Calculated properties

Task: estimate the DFT-HSE06 result for Bi14GdLaSe16Te16 (P1).
Answer: theoretical band gap 0.3 eV

Q: What does DFT-r2SCAN give for MoSi4Ti4 (P41212)?
A: The theoretical band gap is 0.0 eV.

Task: estimate the DFT-HSE06 result for Cu2KNbS4 (Ama2).
Answer: theoretical band gap 2.8 eV

Task: estimate the DFT-r2SCAN result for 6H-AlN (P63mc).
Answer: theoretical band gap 4.4 eV
Experiment gives AlN (wurtzite, P63mc) a band gap of 6.02 eV (298 K).

Q: What does DFT-HSE06 give for Dy5Ga3O12 (Ia-3d) (remark: 4f levels left out)?
A: The theoretical band gap is 5.0 eV.

Q: What does DD-RSH-CAM with spin-orbit coupling give for BO4Ta (I41/amd)?
A: The theoretical band gap is 6.3 eV.

Task: estimate the DFT-r2SCAN result for CaSmSi2 (Pmmn) (remark: 4f levels left out).
Answer: theoretical band gap 0.0 eV

Q: What does an optimally tuned hybrid with spin-orbit coupling give for β-O7V2Zn2?
A: The theoretical band gap is 3.9 eV.

Q: What does DFT-r2SCAN give for HoIr2P2 (I4/mmm) (remark: 4f levels left out)?
A: The theoretical band gap is 0.0 eV.

Q: What does r2SCAN+rVV10 give for Bi2K (P4/nmm)?
A: The theoretical band gap is 0.0 eV.
Experiment gives Bi2K (Fd-3m) a band gap of 0 eV (a metal, no gap).

Q: What does G0W0 with spin-orbit coupling give for LiZnTaO4 (Imma)?
A: The theoretical band gap is 4.3 eV.

Q: What does r2SCANh give for O40Sn4Ti15W (P1)?
A: The theoretical band gap is 1.1 eV.

Task: estimate the r2SCAN+rVV10 result for O3RbW (Fd-3m).
Answer: theoretical band gap 0.0 eV

Task: estimate the DFT-r2SCAN result for AlBiNaReRu2Ti3 (I-4m2).
Answer: theoretical band gap 0.0 eV

Task: estimate the DD-r2SCANH with spin-orbit coupling result for As4S2Se (Pnma).
Answer: theoretical band gap 2.9 eV

Task: estimate the DFT-HSE06 result for Sr3MgGeTe2 (P4/nmm).
Answer: theoretical band gap 0.1 eV

Q: What does DD-RSH-CAM with spin-orbit coupling give for Al3Br2Li2NaSb2Te2 (Pmc21)?
A: The theoretical band gap is 2.4 eV.

Task: estimate the r2SCAN+rVV10 result for Se2Sn (P42/nmc).
Answer: theoretical band gap 0.6 eV
Experimentally, Se2Sn (phase not stated) has a band gap of 1.0 eV (indirect, bulk).

Task: estimate the DFT-r2SCAN result for AsCu3 (I-43d).
Answer: theoretical band gap 0.0 eV

Q: What does r2SCANh give for Ag3CuIn2(SO4)6 (P-1)?
A: The theoretical band gap is 0.6 eV.

Task: estimate the DFT-HSE06 result for ZnBeO2 (Ia-3d).
Answer: theoretical band gap 4.0 eV

Q: What does DFT-HSE06 give for AgCuSiTe4Zn (I-4)?
A: The theoretical band gap is 1.0 eV.

Q: What does DFT-r2SCAN give for Co5Si3 (P63/mcm)?
A: The theoretical band gap is 0.0 eV.

Task: estimate the r2SCAN+rVV10 result for Cd2S3Zn (Cmc21).
Answer: theoretical band gap 1.9 eV

Q: What does DFT-HSE06 give for Ca4Nb2O9 (P-3c1)?
A: The theoretical band gap is 5.6 eV.

Task: estimate the DFT-HSE06 result for Ag7CdIn7MnSe4Te12 (P1).
Answer: theoretical band gap 1.0 eV

Task: estimate the DFT-HSE06 result for K2Sr14Ge3Te9 (R3).
Answer: theoretical band gap 1.6 eV

Q: What does DFT-HSE06 give for CdZn3Sn4N8 (P-4m2)?
A: The theoretical band gap is 0.9 eV.

Q: What does HSEsol give for Mg26Se27Sn (F-43m)?
A: The theoretical band gap is 1.6 eV.

Task: estimate the DFT-HSE06 result for B1 MgSe.
Answer: theoretical band gap 2.7 eV
Measurements on MgSe (zinc blende, F-43m) find a band gap of 4.05 eV (300 K).

Q: What does DFT-r2SCAN give for Cu3GaO6Sc2 (P6322)?
A: The theoretical band gap is 2.4 eV.

Q: What does DFT-r2SCAN give for N18Na8Ta9 (P-31m)?
A: The theoretical band gap is 0.0 eV.